FeCo2Si (Fm-3m, No. 225); LDA; near-Fermi-level density of states (DOS, window half-width ≈ 0.2 eV) 1.466 states/eV per atom; mean Fermi speed 1.862 10⁵ m/s; spin polarization near EF -71.29 %; maximum local spin moment 2.461 Bohr magnetons; vs expt.: ordered moment = 2.6 μB (L2_1 full Heusler, for Fe, 300 K, XMCD at L2)
CrB-type CaSi, uniaxially strained by -2% along [100]; TPSS; near-Fermi-level density of states (DOS, window half-width ≈ 0.2 eV) 0.468 states/eV per atom; mean Fermi speed 3.932 10⁵ m/s; strain energy 2.717 meV atom⁻¹; uniaxial stress σ (positive in tension) -1.703 GPa
γ′-Co3Ti, (110) biaxial strain, ε = +1.2%; LDA; near-Fermi-level density of states (DOS, window half-width ≈ 0.2 eV) 1.489 states/eV per atom; mean Fermi speed 2.136 10⁵ m/s; spin polarization near EF -38.60 %; maximum local spin moment 0.893 Bohr magnetons
FeNbV2 (P4/mmm, No. 123); LDA; near-Fermi-level density of states (DOS, window half-width ≈ 0.2 eV) 0.956 states/eV per atom; mean Fermi speed 3.294 10⁵ m/s; spin polarization near EF 18.71 %; maximum local spin moment 0.802 Bohr magnetons
Al2Co3Ge (Cmmm, No. 65); vdW-DF2; near-Fermi-level density of states (DOS, window half-width ≈ 0.2 eV) 0.438 states/eV per atom; spin polarization near EF 49.88 %; maximum local spin moment 0.555 Bohr magnetons
Ag2Pt5Pd (Immm, No. 71), uniaxially strained by +0.8% along [001]; LDA; near-Fermi-level density of states (DOS, window half-width ≈ 0.2 eV) 0.982 states/eV per atom
L12 Au3Ni; r2SCAN (remark: doubtful); near-Fermi-level density of states (DOS, window half-width ≈ 0.2 eV) 0.610 states/eV per atom; mean Fermi speed 4.684 10⁵ m/s
VSi2 (Cmcm, No. 63), cell parameters taken from TiSi2; LDA; near-Fermi-level density of states (DOS, window half-width ≈ 0.2 eV) 0.613 states/eV per atom
SnSe (P63mc), on the lattice of GeSe; TPSS; near-Fermi-level density of states (DOS, window half-width ≈ 0.2 eV) 0.323 states/eV per atom
Mo2N (Pmmn, No. 59); r²SCAN+SOC; near-Fermi-level density of states (DOS, window half-width ≈ 0.2 eV) 0.350 states/eV per atom
Mo4W5 (P-3m1); r²SCAN+SOC; near-Fermi-level density of states (DOS, window half-width ≈ 0.2 eV) 0.472 states/eV per atom
MoW2Nb3 (Amm2, No. 38); LDA; near-Fermi-level density of states (DOS, window half-width ≈ 0.2 eV) 0.591 states/eV per atom